{"formula": "alpha-SnO", "sg": "P4/nmm", "case": "sheet, 2 layers", "xc": "PBE+D3(BJ)", "energy of cleavage [J/m²]": 0.6}
{"formula": "LiTi₃Se₆", "sg": "P3̄m1", "case": "neutral point defect Nᵢ, 30-atom host supercell, chemical potentials taken from the elemental phases", "xc": "PET-OMAD-S (machine-learned potential)", "remark": "doubtful: it includes the strain energy of another functional's geometry", "formation enthalpy [eV]": 0.6}
{"formula": "Sb₃GaSe₄Te₂", "sg": "Cm", "case": "free-standing 2D crystal, 1 layer thick", "xc": "rev-vdW-DF2", "remark": "doubtful", "E_vac − E_VBM [eV]": 5.1}
{"formula": "Zn3S2Se", "sg": "Cm", "case": "neutral Zn vacancy (site 1 of 6), 36-atom cell, from the pure elements", "xc": "DFT-r2SCAN", "remark": "doubtful: it includes the strain energy of another functional's geometry", "formation enthalpy [eV]": 4.2}
{"formula": "(0 1 0)-oriented ordered SnS₀.₅Te₀.₅ surface", "sg": "Cm", "case": "6.4 Å thick layer", "xc": "HSE06@PBE", "remark": "doubtful: the step to a band edge, which was taken from another method's bands, may not hold here", "electron affinity [eV]": 4.0}
{"formula": "ordered Sn₀.₅Si₀.₅C", "sg": "P3m1", "xc": "PET-OMAD-S (machine-learned potential)", "incompressibility [GPa]": 163}
{"formula": "TiNbInC", "sg": "P6̄m2", "case": "point defect Ag_{In} (next to 6 In and 6 Nb), substitution level 1/8", "xc": "DFT-PBEsol", "lattice constant a [Å]": 3.111, "unit-cell edge length c [Å]": 14.27, "average distance from the impurity site to the 12 nearest atoms [Å]": 3.057, "atomic volume change ΔΩ/Ω0 [%]": -0.187}
{"formula": "ScPb2TaO6", "sg": "Amm2", "case": "Cu substituting for Pb, 1 in 8", "xc": "r2SCAN+rVV10", "remark": "doubtful: it includes the strain energy of another functional's geometry", "ΔE_sub [eV]": 2.9}
{"formula": "Cs₂NaFeF₆", "sg": "Fm3̄m", "xc": "DFT-PBEsol", "V/N [A^3/atom]": 16, "experiment": "volume = 16.68 Å³/atom (diffraction)"}
{"formula": "(1 1 0)-oriented HfPtSi surface", "sg": "F4̄3m", "case": "10.8 Å thick layer", "xc": "HSE06@PBE", "remark": "doubtful: the step to a band edge, which was taken from another method's bands, may not hold here", "electron affinity [eV]": 3.9}
{"formula": "CrFe4", "sg": "C2/m", "xc": "DFT-PBEsol", "shortest interatomic distance [Å]": 2.413}
{"formula": "(0001)-oriented corundum-type In₂O₃ surface", "sg": "R3̄c", "case": "9.6 Å thick layer", "xc": "rSCAN", "remark": "doubtful: it includes the strain energy of another functional's geometry", "surface energy σ [J/m²]": 1.4}
{"formula": "(112̄0)-oriented HfWN₂ surface", "sg": "P6̄m2", "case": "7.3 Å thick layer", "xc": "DFT-PBE", "electronic density of states near the Fermi level (within about 0.2 eV) [states/eV per atom]": 0.294}
{"formula": "FePd", "sg": "R3̄m", "xc": "DFT (LDA)", "magnetic moment [Bohr magnetons per atom]": 1.6, "experiment": "FePd (alloy, Fm-3m): saturation moment per atom = 1.685 μB (magnetic induction)"}
{"formula": "MoSSe", "sg": "P6̄m2", "case": "neutral point defect Va_{Se}, 24-atom host supercell, chemical potentials taken from the elemental phases", "xc": "PBE+D3(BJ)", "formation enthalpy [eV]": 2.9}
{"formula": "Ag₅W₃", "sg": "Im3̄m", "xc": "PET-OMat-S (machine-learned potential)", "formation energy from the elements [eV/atom]": 1.0}